DFT results

formula & symmetry & case & functional & remark & result & expt. \\
\hline
In$_3$Sb$_3$SeTe$_8$ & Cm, #8 & -0.8% biaxial strain in the (001) plane & PBE+D3(BJ) & - & maximum first-shell Se–neighbour separation r$_{max}$ 2.745 Å; ε$_{zz}$ (z normal to the (001) plane) 1.056 % & - \\
ZrTiGe2 & Cmmm & - & r2SCAN+rVV10 & doubtful: it includes the strain energy of another functional's geometry & formation energy from the elements -0.58 eV/atom & - \\
AgLi5AlSn & R3m & - & PET-OMat-S (machine-learned potential) & - & cell volume per atom 17.2 Å^3/atom & - \\
tin zinc oxide SnZnO$_2$ & P4mm, #99 & at 1.5 GPa & HSEsol & - & theoretical band gap 1.91 eV & - \\
B2 RuSi & - & +2% biaxial strain in the (001) plane & RPBE & - & strain energy per atom 15.75 meV/atom; mean in-plane stress σ$_∥$ (positive = tensile) 9.691 GPa & - \\
WGeSi & Cmcm, #63 & -1% biaxial strain in the (010) plane & DFT (PBEsol) & - & cell volume per atom 13.9 Å^3/atom & - \\
SnGeTe2 & Fd-3m & - & DFT (r2SCAN) & - & formation energy from the elements -0.12 eV/atom & - \\
hafnium platinum silicide HfPtSi & F-43m, #216 & - & optB88-vdW & - & cell volume per atom 18.9 Å^3/atom & HfPtSi (Pnma): volume 15.91 Å³/atom (diffraction) \\
delta-TiN & - & - & r2SCAN+rVV10 & - & density of states within about 0.2 eV of the Fermi energy 0.393 states/eV per atom; mean magnitude of the group velocity on the Fermi surface 7.542 10⁵ m/s & - \\
Cd$_4$TeS$_3$ & P-43m, #215 & +2.4% uniaxial strain along [111] & DFT (r2SCAN) & without LO-TO splitting & maximum zone-center phonon frequency (no LO-TO splitting) 264 cm-1 & - \\
C & Cmcm, #63 & - & DFT (r2SCAN) & without LO-TO splitting & maximum zone-center phonon frequency (no LO-TO splitting) 1352 cm-1 & C (diamond, Fd-3m): highest zone-centre phonon 1332 cm⁻¹ (single crystal, T2g, Raman) \\
intermetallic Ag$_3$Cu$_3$Al$_2$ & R-3m, #166 & -1.2% biaxial strain in the (0001) plane & DFT (PBEsol) & - & cell volume per atom 14.0 Å^3/atom & - \\
Cd$_2$SSe & P3m1, #156 & +0.5% biaxial strain in the (0001) plane & PBE+D4 & - & cell volume per atom 27.2 Å^3/atom & - \\
GeSi$_2$N$_4$ & Pm, #6 & +2.4% biaxial strain in the (100) plane & DFT (PBE) & - & lattice parameter along the a axis 7.742 Å; b lattice parameter 3.057 Å; lattice parameter c 8.001 Å; volumetric mass density 3.774 g cm⁻³; ⟨d$_{NN}$⟩ 1.774 Å; distance from nitrogen to the closest atom in its first coordination shell 1.740 Å & - \\
copper chromium selenide CuCr$_2$Se$_4$ & Fd-3m, #227 & - & DFT (PBE) & - & volumetric mass density 5.697 g cm⁻³; ⟨d$_{NN}$⟩ 2.431 Å; lattice parameter along the a axis 10.41 Å; mean Cu-site bond distance (CN = 4) 2.394 Å & density 5.818 g/cm³ (spinel, ceramic, X-ray density), a = 10.335 Å (powder, X-ray diffraction) \\
cadmium tin oxide CdSnO$_2$ & P4/nmm, #129 & at 1 GPa & PBE+D3(BJ) & - & cell volume per atom 15.8 Å^3/atom & - \\
NbCoPb & F-43m & +4.5% biaxial strain in the (110) plane, other dimensions held & DFT (PBEsol) & without LO-TO splitting & maximum zone-center phonon frequency (no LO-TO splitting) 207 cm-1 & - \\
rhombohedral perovskite BiAlO$_3$ & - & - & DFT (PBE) & - & cell volume per atom 11.4 Å^3/atom & - \\
copper tantalum selenide CuTaSe$_3$ & Amm2, #38 & - & DFT (PBEsol) & - & formation energy from the elements -0.27 eV/atom & - \\
Ge$_5$STe$_4$ & Cm, #8 & +2.4% biaxial strain in the (001) plane & DFT (PBE) & - & cell volume per atom 27.6 Å^3/atom & - \\
scandium bismuth aluminum oxide ScBi$_2$AlO$_6$ & R3, #146 & - & MACE-MPA-0 (machine-learned potential) & - & C44 40.24 GPa; Poisson's ratio (Hill) 0.271; polycrystalline P-wave velocity 4.629 km s⁻¹; isotropic aggregate V$_S$ 2.594 km s⁻¹; Debye temperature from elastic constants 366.2 K & - \\
Hf$_3$Si$_3$N$_8$ & Pm, #6 & - & DFT (PBEsol) & - & conduction-band effective mass 0.65 m₀ & - \\
C40 HfSn$_2$ & - & +1.2% biaxial strain in the (0001) plane & DFT (PBE) & - & cell volume per atom 23.7 Å^3/atom & - \\
Li4CaSe2I2 & P4/mmm & - & DFT (PBEsol) & - & volumetric mass density 3.396 g cm⁻³; ⟨d$_{NN}$⟩ 2.636 Å; lattice parameter along the a axis 4.609 Å; lattice parameter c 11.04 Å; mean Ca-site bond distance (CN = 6) 3.104 Å & - \\